Calculated properties

Q: What does r2SCAN give for Ir6HfSc (space group P4/mmm, no. 123)?
A: The crystallographic density Dx is 18.82 g cm⁻³, the energy above the convex hull of competing phases is 8 meV per atom, the cohesive energy per atom is 7.39 eV per atom and the density of states at the Fermi level is 1.04 per eV per atom.

Q: What does BEEF-vdW give for Cd2CaP2 (space group P-3m1, no. 164)?
A: The cell volume per atom is 23.1 Å3/atom.
Experiment gives Cd2CaP2 (P-3m1) a volume of 22.28 Å³/atom (diffraction).